Computed values

In experiments on BaTiO3 (tetragonal, P4mm), the band gap is 3.2 eV (approximate). BaTiO3 (space group Amm2) was studied in HSE06, where its calculated band gap equals 3.6 eV.

Within GW (G0W0@PBEsol), HfZr3O8 (space group P-4m2) (+2.25% biaxial strain parallel to (100)) is found to have a calculated band gap of 5.7 eV.

Experimentally, unstrained PbTe (rock salt, Fm-3m) has a band gap of 0.19 eV (4 K, earlier experiment). rock-salt PbTe (space group Fm-3m) (-1.5% biaxial strain in the (110) plane, other dimensions held) was studied in PBE0@PBE, where its calculated band gap equals 1.5 eV.

AgCuSe (space group Cmcm) (at 20 GPa) was studied in LDA, where its calculated band gap equals 0.0 eV.

W3Ru2Si10 (space group C2/m) was studied in PBEsol, where its calculated band gap equals 0.0 eV.

Al2NP (space group R3m) was studied in vdW-DF-cx, where its calculated band gap equals 0.0 eV.

Within PBE0@PBE, BeCd4Zn3Te8 (space group Pm) (+2% biaxial strain in the (100) plane, other dimensions held) is found to have a calculated band gap of 2.5 eV.

Within HSE06@PBE, a sheet of GeBi2Se2Te2 is found to have a calculated band gap of 0.4 eV.

VCoSi (space group F-43m) (under uniaxial strain of +3% in the [001] direction) was studied in revPBE, where its calculated band gap equals 0.5 eV.

Within PBEsol, HfZr5N6 (space group Cm) (-2.4% biaxial strain parallel to (001)) is found to have a calculated band gap of 0.0 eV.

Pb2ZnF6 (space group I4/mmm) (at 7.5 GPa) was studied in rVV10, where its calculated band gap equals 3.8 eV.

Ge3Si3N8 (space group R-3m) (under uniaxial strain of -2.4% in the [0001] direction) was studied in r²SCAN, where its calculated band gap equals 3.1 eV.